DFT results

Zr<sub>6</sub>Bi<sub>2</sub>P [No. 189]
functional: r2SCAN
ω<sub>p</sub>: 2.3 eV
Fermi-surface rms of the electron group velocity: 0.25 ×10⁶ m/s
Allen–Dynes logarithmically averaged phonon energy: 15 meV
coupling-weighted RMS phonon energy: 18 meV
Eliashberg function moment 2∫ω α²F(ω) dω: 200 meV²
energy below which phonons contribute 50% of the EPC constant λ: 16 meV

BaIrIn<sub>2</sub> [No. 63]
functional: r2SCAN
ω<sub>p</sub>: 3.7 eV
Fermi-surface rms of the electron group velocity: 0.55 ×10⁶ m/s
N_↑(E<sub>F</sub>) + N_↓(E<sub>F</sub>): 0.45 per eV per atom
electron-phonon interaction constant λ<sub>el</sub>-ph: 0.42
transport electron-phonon coupling constant: 0.41
phonon energy at which the cumulative transport electron-phonon coupling reaches half its total: 9.2 meV

ZrSnTe [No. 129]
functional: r2SCAN
ω<sub>p</sub>: 2.2 eV
Fermi-surface rms of the electron group velocity: 0.49 ×10⁶ m/s
N_↑(E<sub>F</sub>) + N_↓(E<sub>F</sub>): 0.18 per eV per atom
electron-phonon interaction constant λ<sub>el</sub>-ph: 0.12
transport electron-phonon coupling constant: 0.14
phonon energy at which the cumulative transport electron-phonon coupling reaches half its total: 16 meV

PtSi [I4/mcm]
functional: r2SCAN
ω<sub>p</sub>: 3.2 eV
Fermi-surface rms of the electron group velocity: 0.71 ×10⁶ m/s
N_↑(E<sub>F</sub>) + N_↓(E<sub>F</sub>): 0.15 per eV per atom
electron-phonon interaction constant λ<sub>el</sub>-ph: 0.19
transport electron-phonon coupling constant: 0.18
phonon energy at which the cumulative transport electron-phonon coupling reaches half its total: 12 meV
experiment: PtSi (Pnma): plasma energy 3.69 eV (film, IR ellipsometry)

NiRu<sub>3</sub>Al<sub>4</sub> [No. 47]
functional: r2SCAN
ω<sub>p</sub>: 5.4 eV
Fermi-surface rms of the electron group velocity: 0.53 ×10⁶ m/s
N_↑(E<sub>F</sub>) + N_↓(E<sub>F</sub>): 0.51 per eV per atom
electron-phonon interaction constant λ<sub>el</sub>-ph: 0.24
transport electron-phonon coupling constant: 0.25
phonon energy at which the cumulative transport electron-phonon coupling reaches half its total: 21 meV

La<sub>5</sub>Sb<sub>3</sub>Br [No. 193]
functional: r2SCAN
ω<sub>p</sub>: 2.3 eV
Fermi-surface rms of the electron group velocity: 0.32 ×10⁶ m/s
N_↑(E<sub>F</sub>) + N_↓(E<sub>F</sub>): 0.61 per eV per atom
electron-phonon interaction constant λ<sub>el</sub>-ph: 0.35
transport electron-phonon coupling constant: 0.38
phonon energy at which the cumulative transport electron-phonon coupling reaches half its total: 11 meV

kagome FeSn [No. 191]
functional: PBEsol
plasma frequency of the majority-spin carriers: 3.2 eV
N(E<sub>F</sub>) for majority spin: 0.43 per eV per atom
λ<sub>ep</sub> for majority-spin carriers: 0.42
electron–phonon transport coupling constant λ<sub>tr</sub> for majority-spin carriers: 0.44
spin-resolved plasma frequency (minority channel): 2.6 eV
minority-spin density of states at the Fermi level: 0.49 per eV per atom

Ca6RhAg2 [P-62m]
functional: r2SCAN
ω<sub>p</sub>: 2.6 eV
Fermi-surface rms of the electron group velocity: 0.42 ×10⁶ m/s
Allen–Dynes logarithmically averaged phonon energy: 9.0 meV
coupling-weighted RMS phonon energy: 12 meV
Eliashberg function moment 2∫ω α²F(ω) dω: 24 meV²
energy below which phonons contribute 50% of the EPC constant λ: 8.4 meV

Er<sub>2</sub>Mg<sub>2</sub>Ru [No. 139]
functional: r2SCAN
Drude plasma frequency in the a direction: 4.5 eV
plasma energy along the c axis: 5.2 eV

Fe<sub>7</sub>Ir [No. 123]
functional: PBEsol
plasma frequency of the majority-spin carriers: 2.8 eV
N(E<sub>F</sub>) for majority spin: 0.50 per eV per atom
λ<sub>ep</sub> for majority-spin carriers: 0.23
electron–phonon transport coupling constant λ<sub>tr</sub> for majority-spin carriers: 0.26
spin-resolved plasma frequency (minority channel): 3.4 eV
minority-spin density of states at the Fermi level: 0.26 per eV per atom

Ge<sub>5</sub>Te<sub>6</sub> [No. 166]
functional: r2SCAN
Drude plasma frequency in the a direction: 3.4 eV
plasma energy along the c axis: 2.4 eV

ZrAuGa [No. 187]
functional: PBEsol+SOC
Drude plasma frequency in the a direction: 2.6 eV
plasma energy along the c axis: 2.2 eV